Simulation summary

HSE06 predicts that NaCaAsO4 [I-4] has a computed band gap of 5.6 eV. mBEEF predicts that TiSi3C4 [Amm2] (under biaxial strain of -2% in the (001) plane) has a computed direct band gap of 1.992 eV. r2SCAN predicts that Mg4RhAu [P4/mmm] has a mass per unit volume of 6.198 g/cm^3, an avg. NN distance r_NN of 2.745 Å, a cell length a of 3.273 Å, a cell parameter along the c axis of 9.930 Å and an average distance from the Au site to its 8 nearest neighbors of 2.794 Å. PET-OMat-S (machine-learned potential) gives Ta2Pt [I4/mmm] a frequency of the lowest Γ-point optical mode (negative values denote imaginary frequencies) of 87.94 cm⁻¹. HSE06 gives LaAuO2 [R-3m] (under biaxial strain of +1% in the (0001) plane) a frequency of the lowest Γ-point optical mode (negative values denote imaginary frequencies) of 82.80 cm⁻¹. OFR2 gives Na4H2O2BrCl [Pm] (remark: doubtful) a hole conductivity effective mass (directional harmonic mean) of 1.371 m_e. HSE06 predicts that WTe2 [R3m] (under biaxial strain of +1.5% in the (0001) plane) has a computed direct band gap of 1.269 eV. SCAN gives TlCdFCl2 [P21/m] a computed direct band gap of 4.103 eV. r2SCAN predicts that Mn2P [I4/mcm] has an average DOS within approximately ±0.2 eV of the Fermi level of 1.056 states/eV per atom. LAK predicts that ordered Sn0.25Ge1.75C [P3m1] (+1% axial strain in the [11-20] direction) has an average DOS within approximately ±0.4 eV of the Fermi level of 0.126 states/eV per atom. PBEsol gives SrAg2SiS3Se [P1] (on the lattice of BaAg2SiS3Se) a computed band gap of 0.6 eV. PBEsol predicts that BaPdAgGa [R3m] has a c13 of 30.61 GPa, a c33 of 72.24 GPa, a c44 of 13.47 GPa, a Voigt-Reuss-Hill Poisson ratio ν_VRH of 0.334, a v_L (polycrystal) of 3.344 km s⁻¹ and a transverse acoustic velocity v_T in polycrystalline form of 1.669 km s⁻¹. r2SCAN predicts that GaN [P63/mmc] has an energy relative to wurtzite of 613.1 meV atom⁻¹. LDA gives InHCl [I4/mmm] (at 2 GPa) a cell volume per atom of 19 A^3/atom. GFN1-xTB (tight binding) gives ordered Si0.5Sn0.5 [Pmma] (at 2 GPa) a cell volume per atom of 26 A^3/atom. PBEsol predicts that CaWO4 [I41/a] has a cell volume per atom of 13 A^3/atom. Measurements on it find a volume of 13.04 Å³/atom (298 K, diffraction). r2SCAN+D3(BJ) gives TiAs2O6H2 [P-3] an E_f of -1.6 eV/atom. r2SCAN predicts that SrAl2O4 [C2] (under biaxial strain of -0.75% in the (010) plane) has a cell volume per atom of 14 A^3/atom. In the lab, unstrained SrAl2O4 (P21) shows a volume of 13.71 Å³/atom (diffraction). PBEsol predicts that HfZrRuN3 [P3m1] has an average DOS within approximately ±0.2 eV of the Fermi level of 0.320 states/eV per atom, a polycrystalline shear modulus in the Voigt-Reuss-Hill approximation of 165.8 GPa, an aggregate Young's modulus Y (VRH) of 419.3 GPa, a c11 of 542.7 GPa, a c12 of 194.9 GPa and a c13 of 193.7 GPa. LDA predicts that Ga7P2N2Sb3 [R3m] (remark: doubtful: it includes the strain energy of another functional's geometry) has an E_f of -0.1 eV/atom. MACE-MPA-0 (machine-learned potential) gives Pb2GaNbO6 [P4/mmm] an E_f of -2.0 eV/atom. optB88-vdW predicts that BaAlNiGe2 [F222] has an average DOS within approximately ±0.4 eV of the Fermi level of 0.361 states/eV per atom. r2SCAN gives Al2In3P4Sb [R3m] a frequency of the lowest Γ-point optical mode (negative values denote imaginary frequencies) of 30.66 cm⁻¹. AM05 gives MgIn2S4 [I-42m] a computed band gap of 1.7 eV.